{"formula": "rhombohedral cobalt silicide (Co₃Si₂)", "sg": "R3̄m, no. 166", "xc": "r2SCAN", "remark": "without LO-TO splitting", "highest Γ-point phonon frequency [1/cm]": 485}
{"formula": "tetragonal Zn-Ni-Au compound Zn₄NiAu", "sg": "P4/mmm, no. 123", "case": "using the Pt₄NiAu cell parameters", "xc": "MACE-MPA-0 (machine-learned potential)", "remark": "without LO-TO splitting", "highest Γ-point phonon frequency [1/cm]": 171}
{"formula": "ZrS2", "sg": "P21/m", "xc": "r2SCAN", "remark": "without LO-TO splitting", "highest Γ-point phonon frequency [1/cm]": 352, "observed": "ZrS2 (P-3m1): highest zone-centre phonon 335 cm⁻¹ (Raman at room temperature)"}
{"formula": "Ca4AsTe2Cl", "sg": "I4/mmm", "xc": "PET-OMAD-S (machine-learned potential)", "remark": "without LO-TO splitting", "highest Γ-point phonon frequency [1/cm]": 214}
{"formula": "BaGaAs", "sg": "P3m1", "xc": "PET-OMAD-S (machine-learned potential)", "remark": "without LO-TO splitting", "highest Γ-point phonon frequency [1/cm]": 172}
{"formula": "monoclinic sodium lanthanum tantalum oxide (NaLa₂TaO₆)", "sg": "P2₁/c, no. 14", "case": "under biaxial strain of -2.4% in the (010) plane", "xc": "r2SCAN", "remark": "without LO-TO splitting", "highest Γ-point phonon frequency [1/cm]": 747}
{"formula": "rhombohedral Mg₂SrP₂O₈", "sg": "R3̄, no. 148", "case": "using the BaMg₂P₂O₈ cell parameters", "xc": "PBEsol", "remark": "without LO-TO splitting", "highest Γ-point phonon frequency [1/cm]": 1135}
{"formula": "MoSSe", "sg": "Cm", "case": "+2.25% biaxial strain in the (100) plane, other dimensions held", "xc": "CHGNet 0.3.0+D3(BJ) (machine-learned potential)", "remark": "without LO-TO splitting", "highest Γ-point phonon frequency [1/cm]": 377, "observed": "MoSSe (Janus 2H-type monolayer, P3m1): highest zone-centre phonon 441 cm⁻¹ (monolayer, 298 K, Raman)"}
{"formula": "CaCdAg4S4", "sg": "C2/m", "xc": "HSE06", "remark": "without LO-TO splitting", "highest Γ-point phonon frequency [1/cm]": 263}
{"formula": "monoclinic GaInAsSb", "sg": "Cc, no. 9", "xc": "LDA", "remark": "without LO-TO splitting", "highest Γ-point phonon frequency [1/cm]": 254}
{"formula": "tetragonal W-Ir-Co compound W₂IrCo", "sg": "P4/mmm, no. 123", "xc": "PET-OMat-S (machine-learned potential)", "remark": "without LO-TO splitting", "highest Γ-point phonon frequency [1/cm]": 229}
{"formula": "orthorhombic SnPbSeS", "sg": "Pmm2, no. 25", "case": "under biaxial strain of +2% in the (100) plane", "xc": "PBEsol", "remark": "without LO-TO splitting", "highest Γ-point phonon frequency [1/cm]": 200}
{"formula": "monoclinic Si₂S₃O", "sg": "C2, no. 5", "case": "under biaxial strain of +3% in the (010) plane", "xc": "HSE12s", "remark": "without LO-TO splitting", "highest Γ-point phonon frequency [1/cm]": 986}
{"formula": "GdCo2Ge2", "sg": "I4/mmm", "xc": "PBEsol", "remark": "not the ground state; without LO-TO splitting", "highest Γ-point phonon frequency [1/cm]": 306}
{"formula": "tetragonal Tl₄GeSb₂Te", "sg": "I4̄2m, no. 121", "xc": "PET-MAD-S 1.6 (machine-learned potential)", "remark": "without LO-TO splitting", "highest Γ-point phonon frequency [1/cm]": 197}
{"formula": "cubic AlSr₂AsO₆", "sg": "Fm3̄m, no. 225", "case": "uniaxial [111] strain of +2%, laterally clamped", "xc": "PBEsol", "remark": "without LO-TO splitting", "highest Γ-point phonon frequency [1/cm]": 765}